DFT results

| Formula | Space group | Functional | Remark | Result | experiment |
|---|---|---|---|---|---|
| C6H4BrNO | P21, No. 4 | r²SCAN+D3(BJ) | doubtful: this method may have relaxed the cell to another structure than the given one | unit-cell parameter a 7.449 Å; cell length c 11.29 Å; β (conventional cell) 106.6 ° | a = 6.436, b = 3.837, c = 12.878 Å (single crystal, 100 K, single-crystal diffraction, on the paper's own axes) |
| intermetallic Ni10HgAu | C2/m, No. 12 | HSE06 | - | calculated band gap 0.00 eV | - |